Calculated properties

When RuTi (Pm-3m) is measured, the volume is 14.42 Å³/atom (diffraction). According to DFT (LDA), B2 RuTi (Pm-3m, No. 221) has a V/N of 13.9 Å³ per atom.
As measured, unstrained Ge2N2O (Cmc21) has a volume of 13.68 Å³/atom (diffraction). According to PET-OMat-S (machine-learned potential), Ge2N2O (Cmc2_1, No. 36) (+1% uniaxial strain parallel to [010]) has a V/N of 14.4 Å³ per atom.
According to PBE+D3, B2Al3AsSb4 (Imm2, No. 44) (remark: doubtful) has a density of states N(E) averaged over approximately E_F ± 0.2 eV of 0.047 states/eV per atom.
At the optB88-vdW level, CoCu (P3m1, No. 156) shows a density of states N(E) averaged over approximately E_F ± 0.2 eV of 0.739 states/eV per atom, a spin polarisation in the vicinity of the Fermi level of -53.83 % and a largest atomic spin magnetic moment of 1.562 Bohr magnetons.
According to r2SCAN+rVV10, HfNb4C2N3 (R3m) (+1.6% biaxial strain in the (0001) plane) has a density of states N(E) averaged over approximately E_F ± 0.2 eV of 0.360 states/eV per atom.
At the DFT-PBEsol level, FeCo2Pt (C2/m, No. 12) shows a calculated bandgap of 0.00 eV.
According to SevenNet-l3i5 (machine-learned potential), AlGa2P3 (I-4m2, No. 119) ((001) biaxial strain, ε = +2%) has a total energy per atom referenced to zero strain of 5.474 meV atom⁻¹ and a mean in-plane normal stress in the tension-positive convention of 2.086 GPa.
According to DFT-PBE, Cr5FeAs3 (Imm2, No. 44) has a largest atomic spin magnetic moment of 2.570 Bohr magnetons.
At the DFT-PBE level, an ultrathin sheet of ordered W0.5Mo0.5SSe (in-plane ε_xx = ε_yy = +0.8%) shows a minimum optical phonon frequency ω_min at the Γ point (imaginary modes negative) of 62.12 1/cm.
According to revTPSS, Ru2RhPt (P2/m, No. 10) (under an applied pressure of 5 GPa) has a calculated bandgap of 0.00 eV.
At the TPSS level, Ti2TaW3 (P3m1) (+1.6% biaxial strain in the (0001) plane) shows a density of states N(E) averaged over approximately E_F ± 0.2 eV of 1.100 states/eV per atom.
At the PET-OMAD-S (machine-learned potential) level, α-PbSnF4 (remark: doubtful: it includes the strain energy of another functional's geometry) shows an energy relative to C2221 (form 1) of -12.79 meV atom⁻¹.
In the lab, unstrained Nb2O5 (phase not stated) shows an electron mass of 3 m_e (density-of-states). According to DFT-PBE, Nb2O5 (P2/m, No. 10) (-1% uniaxial strain parallel to [010]) (remark: doubtful) has an electron band mass of 0.79 m_0.
According to HSE06@PBE, Na2WO4 (Fd-3m) has a calculated bandgap of 6.53 eV.
At the DFT-PBEsol level, Ce3InO (Pm-3m, No. 221) shows a ΔH_f of -1.34 eV atom⁻¹.
At the MACE-MPA-0 (machine-learned potential) level, AuPdSn2 (P-31m, No. 162) shows a V/N of 22.2 Å³ per atom.